* Cu1 Pd1 V2 (P4/mmm, no. 123), under +4.5% shear between [001] and [110]: PBEsol electronic density of states near the Fermi level (within about 0.2 eV) 0.981 states/eV per atom, average band velocity magnitude at E<sub>F</sub> 3.119 10⁵ m/s, energy relative to the unstrained structure 10.11 meV atom⁻¹, τ<sub>shear</sub> 5.556 GPa
* Au1 Mn2 Ru1 Sb2 (P-4m2, no. 115), +2% uniaxial strain parallel to [110]: r²SCAN total magnetic moment per atom 1.29 μB/atom
* Bi2MoO6 (I-42m): GW (G0W0 from HSE06) calculated band-gap energy 4.14 eV [lab value: Bi2MoO6 (Pca21): band gap = 2.68 eV (powder, UV-visible absorption edge)]
* Ga1 In1 O8 Ta2 (Cm, no. 8): PBEsol calculated band-gap energy 3.87 eV
* BaCdO2 (P4/nmm): r²SCAN volumetric mass density 6.520 g/cc, mean nearest-neighbour (NN) spacing 2.281 Å, lattice parameter a 4.203 Å, c 8.125 Å, mean distance between the cadmium site and the 5 closest atoms 2.239 Å
* Li2MnSiSe4 (I-42m), +1.5% biaxial strain in the (001) plane: PBEsol reciprocal of the direction-averaged inverse hole effective mass 0.653 mₑ, largest on-site spin moment 4.216 μB, energy relative to the unstrained structure 1.844 meV atom⁻¹, average in-plane stress (tensile positive) 0.882 GPa
* Cr1 Ru3 (Pm-3m, no. 221): HSE06 calculated band-gap energy 0.00 eV
* Mn1 Na2 O4 Rb1 (I-4, no. 82): rMS-RPBEl total magnetic moment per atom 0.25 μB/atom
* Ba2 Ga1 Nb1 O6 (Fm-3m, no. 225): PBEsol lowest zone-centre optic mode frequency (negative when imaginary) 125.6 1/cm, average ε<sub>∞</sub> 5.112, polarization-averaged long-wavelength refractive index 2.261, n<sub>e</sub> − n<sub>o</sub> 0.000
* Mn3 Ni1 Pt4 (Cmmm, no. 65): PBEsol atomic volume 13.6 Å³ per atom
* La12PdAuIn4 (P-62m): r2SCAN+rVV10 E<sub>form</sub> -0.50 eV per atom
* Cu5 Ga1 Zn2 (I4/mmm, no. 139): r²SCAN E<sub>form</sub> -0.10 eV per atom